Simulation summary

niobium disulfide (NbS2) (space group P42/mnm)
functional: GGA-PBE
remark: doubtful: it includes the strain energy of another functional's geometry
formation enthalpy: -0.90 eV/atom
observed: NbS2 (phase not stated): formation enthalpy -356 kJ/mol (298.15 K)

AgMo (space group R-3m)
functional: GGA-PBEsol
formation enthalpy: 0.49 eV/atom

Ni2FeCr (space group P4mm)
functional: MACE-MPA-0 (machine-learned potential)
shear modulus (VRH average): 81.69 GPa
modulus of elasticity (Hill average): 214.1 GPa
elastic modulus C11: 329.1 GPa
elastic modulus C12: 95.32 GPa
elastic modulus C13: 136.3 GPa
elastic modulus C33: 300.6 GPa

CuCo (space group Pm-3m)
functional: rev-vdW-DF2
magnetic moment: 0.72 μB per atom

Ag4CuNiSn2 (space group Pm), -1.2% biaxial strain in the (001) plane
functional: GGA-PBE
mean atomic volume: 17.5 Å³/atom

W3MoS8 (space group Pmm2), +1.6% biaxial strain in the (010) plane
functional: PBE+D3(BJ)
length of lattice vector a: 3.204 Å
lattice parameter b: 12.07 Å
cell length c: 5.549 Å
density: 6.997 g cm⁻³
mean nearest-neighbour (NN) spacing: 2.415 Å
minimum first-shell distance around W: 2.409 Å

HfZr3O8 (space group P-4m2), -1% biaxial strain in the (001) plane
functional: GGA-PBEsol
theoretical E_g (direct): 4.163 eV

TaBiBa2Se6 (space group Fm-3m)
functional: MACE-MPA-0 (machine-learned potential)
mean atomic volume: 31.6 Å³/atom

Pt4SiGe3 (space group I4mm)
functional: MACE-MPA-0 (machine-learned potential)
bulk modulus: 159 GPa

rock-salt titanium nitride (space group Fm-3m), -3% uniaxial strain along [001]
functional: GGA-PBEsol
wavenumber of the lowest-lying optical phonon at the Brillouin zone centre (negative if imaginary): 517.6 cm^-1

GeSi2 (space group P3m1), -3% uniaxial strain along [0001]
functional: GFN1-xTB (tight binding)
theoretical E_g (direct): 0.824 eV

PbGeP2 (space group R3m)
functional: rev-vdW-DF2
mean atomic volume: 27.7 Å³/atom

Si5Ge3 (space group P-43m)
functional: GGA-PBEsol
bulk modulus: 84 GPa

Sn2KCsCl6 (space group P4/mmm)
functional: GGA-PBEsol
mean atomic volume: 33.1 Å³/atom

rock-salt zirconium nitride (space group Fm-3m), +2.25% uniaxial strain along [001]
functional: PET-OMAD-S (machine-learned potential)
remark: without LO-TO splitting
highest optical phonon frequency at Γ: 501 cm^-1

HfZr4NbN6 (space group Cm)
functional: GGA-PBEsol
D(E) averaged from about 0.4 eV below to about 0.4 eV above E_F: 0.345 states/eV per atom

MoWCa2O8 (space group C2), +1% biaxial strain in the (010) plane
functional: GLLB-SC
remark: doubtful
CBM effective mass: 7.02 m₀

Pd3AgCoIn (space group P3m1)
functional: LDA
mean atomic volume: 14.8 Å³/atom

TaHfTe4 (space group P2/m)
functional: rev-vdW-DF2
⟨d⟩ from the Ta site to its 6 NNs: 2.820 Å

indium monosulfide (InS), nanosheet, -0.8% uniaxial strain in its plane, at right angles to a shortest lattice vector
functional: HSE
theoretical band-gap energy: 2.64 eV

zinc silicon nitride (ZnSiN2) (space group R3m)
functional: r2SCAN+rVV10
hole effective mass m_h* harmonically averaged over directions: 0.677 m₀

cubic zinc selenide, -0.5% biaxial strain in the (001) plane
functional: GGA-PBEsol
mean atomic volume: 22.3 Å³/atom
observed: unstrained ZnSe (F-43m): volume 22.55 Å³/atom (diffraction)

CoRu3 (space group Immm)
functional: TPSS
remark: doubtful: it includes the strain energy of another functional's geometry
formation enthalpy: 0.38 eV/atom

GeSi2O6 (space group C222), at 9 GPa
functional: GGA-PBEsol
length of lattice vector a: 5.064 Å
lattice parameter b: 8.590 Å
density: 3.016 g cm⁻³
mean nearest-neighbour (NN) spacing: 1.619 Å
minimum first-shell distance around Si: 1.598 Å
longest Si–X distance (X = first-shell neighbor): 1.611 Å

hcp Cu (space group P63/mmc), at 6 GPa
functional: GGA-PBE
wavenumber of the lowest-lying optical phonon at the Brillouin zone centre (negative if imaginary): 113.1 cm^-1

barium magnesium niobate (Ba3MgNb2O9) (space group P-3m1), at 10 GPa
functional: optB86b-vdW
CBM effective mass: 0.71 m₀

MoSeTe (space group P63mc), +0.5% biaxial strain in the (0001) plane
functional: HSE06@PBE
theoretical band-gap energy: 1.02 eV

HfPbCSn (space group P3m1)
functional: GGA-PBE
density: 9.722 g cm⁻³
mean nearest-neighbour (NN) spacing: 2.472 Å
length of lattice vector a: 3.458 Å
cell length c: 17.04 Å
average distance from the Hf site to its first coordination shell: 3.109 Å

2H-aluminum nitride, +2.4% uniaxial strain along [0001], other dimensions held
functional: GGA-PBEsol
total (electronic + ionic) dielectric constant: 8.8
observed: unstrained AlN (P63mc): static permittivity 8.9 (at 1 GHz)

B20 ruthenium monosilicide
functional: GGA-PBE
bulk modulus: 208 GPa

Zn4MgO5 (space group R3m)
functional: GGA-PBEsol
remark: without LO-TO splitting
highest optical phonon frequency at Γ: 601 cm^-1

Fe2YLaO6 (space group P4/mmm)
functional: PET-OMat-S (machine-learned potential)
mean atomic volume: 12.0 Å³/atom